First-principles data

## TiMoN (space group I4_1md, no. 109)
DFT-LDA results
computed band-gap energy: 0.00 eV

## ScYAl2N4 (space group R3m, no. 160)
PET-OMat-S (machine-learned potential) results
formation energy: -1.39 eV/atom

## O3-sodium cobalt oxide, at a pressure of 7.5 GPa
GGA-PBE results
atomic volume: 9.2 A^3/atom

## LaYCu2O4 (space group P2/m)
GGA-PBEsol results
remark: doubtful: it relaxed to a cell whose proportions differ from the given one's by over 8%
polycrystalline longitudinal sound velocity: 5.484 km s⁻¹
transverse acoustic velocity vT in polycrystalline form: 2.403 km s⁻¹
θD from the mean sound velocity: 318.2 K

## fluorite-type AuIn2, uniaxial strain ε = -2% along [110]
GGA-PBEsol results
atomic volume: 23.1 A^3/atom
expt.: unstrained AuIn2 (Fm-3m): volume 22.91 Å³/atom (diffraction)

## ZrSiC2 (space group P3m1, no. 156), under biaxial strain of -3% in the (0001) plane
r²SCAN results
unit-cell edge length a: 3.277 Å
lattice parameter c: 5.558 Å
ρ_calc: 4.605 g/cm^3
⟨dNN⟩: 1.944 Å
minimum first-shell distance around Si: 1.861 Å
longest Si–X distance (X = first-shell neighbor): 1.966 Å

## β-MgPd3 (space group Pm-3m, no. 221)
GGA-PBE results
formation energy: -0.44 eV/atom

## rock-salt SrS (space group Fm-3m)
GGA-PBEsol results
atomic volume: 26.7 A^3/atom
expt.: volume 27.27 Å³/atom (diffraction)